When TiZr2TaSe8 (P2/m, No. 10) is calculated with r2SCAN+D3(BJ), the volume is 23.7 Å³/atom.
We ran SevenNet-l3i5 (machine-learned potential) on BaCoSi (P4/nmm, No. 129) (remark: doubtful: it relaxed to a cell whose proportions differ from the given one's by over 8%) and found that its volume is 25.9 Å³/atom.
When Ba5SrLu4O10Te2 (I4mm, No. 107) is calculated with MACE-MPA-0 (machine-learned potential), the volume is 20.5 Å³/atom.
We ran rVV10 on Ga2S3 (Cmc2_1, No. 36) and found that its volume is 20.8 Å³/atom. In experiments on Ga2S3 (Cc), the volume is 21.34 Å³/atom (294 K, diffraction).
We ran SCAN+rVV10 on RbScF2Cl2 (P4/mmm) and found that its volume is 22.8 Å³/atom.
When BaSrAu2As2 (I-4m2, No. 119) is calculated with HSE, the volume is 26.6 Å³/atom.
We ran GGA-PBEsol on FeRh3Al2 (P4/mmm) and found that its volume is 13.1 Å³/atom.
We ran bond-order (force field) on CdZn3Te4 (Cm) and found that its volume is 28.9 Å³/atom.
We ran r2SCAN+D3(BJ) on SiSbSe3 (R-3, No. 148) and found that its volume is 26.3 Å³/atom.
We ran r²SCAN on Cu3Sb (R-3m, No. 166) and found that its volume is 14.4 Å³/atom.
We ran GGA-PBEsol on Co2Ag3Cu (P3m1) and found that its volume is 13.9 Å³/atom.
When Y3Pd2Mg (P4/mmm, No. 123) is calculated with SevenNet-l3i5 (machine-learned potential), the volume is 23.6 Å³/atom.
When Al4Zr2TiO12 (R-3, No. 148) is calculated with SevenNet-l3i5 (machine-learned potential), the volume is 10.3 Å³/atom.
When Y3PSb2 (Fmmm, No. 69) is calculated with DFT-LDA, the volume is 25.6 Å³/atom.
We ran mBEEF on ferroelectric LiNbO3 (R3c, No. 161) and found that its volume is 10.5 Å³/atom. Experiment gives it a volume of 10.62 Å³/atom (293 K, diffraction).
We ran GGA-PBEsol on TiTa2Ru5Al2 (P4/mmm) and found that its volume is 14.4 Å³/atom.
When ThAsS (P4/nmm) is calculated with r²SCAN, the volume is 22.6 Å³/atom.
When CoIr2Ni3GeSi5 (Pmm2, No. 25) is calculated with GGA-PBEsol, the volume is 12.3 Å³/atom.
When AlBi2Se4 (Pbam, No. 55) is calculated with r²SCAN, the volume is 26.6 Å³/atom.
When Pd2MgAl (P4/mmm, No. 123) is calculated with r²SCAN, the volume is 14.8 Å³/atom.
When LaAuSn (F-43m, No. 216) is calculated with PET-MAD-S 1.6 (machine-learned potential), the volume is 28.2 Å³/atom.
When PuSb (Fm-3m, No. 225) is calculated with GGA-PBEsol, the volume is 29.2 Å³/atom. When it is measured, the volume is 30.15 Å³/atom (diffraction).
When Mg2Hg8S2Te7Se (Pm, No. 6) is calculated with r²SCAN, the volume is 32.5 Å³/atom.
We ran HSE on Zn2Hg2TeSe3 (Cm, No. 8) and found that its volume is 27.7 Å³/atom.
When CuSbS (Pnma, No. 62) is calculated with r2SCAN+D3(BJ), the volume is 22.0 Å³/atom.
We ran r²SCAN on Mg2Ag3PdZn2 (Fmmm, No. 69) and found that its volume is 16.1 Å³/atom.
We ran PET-MAD-S 1.6 (machine-learned potential) on Ca2Pd6Sb (C2/m, No. 12) and found that its volume is 19.1 Å³/atom.
When AgCu2Al3In (Amm2, No. 38) is calculated with PET-OMat-S (machine-learned potential), the volume is 16.4 Å³/atom.
We ran GGA-PBEsol on PtNi4Cu4 (I4/mmm) and found that its volume is 11.3 Å³/atom.
We ran GGA-PBEsol on Si6Ge5C (P31m, No. 157) and found that its volume is 19.0 Å³/atom.
We ran r2SCAN+D3(BJ) on Pd6TeSe7 (Cm, No. 8) and found that its volume is 19.8 Å³/atom.
We ran PET-OMat-S (machine-learned potential) on Hf2CoN2 (Fmmm, No. 69) and found that its volume is 11.7 Å³/atom.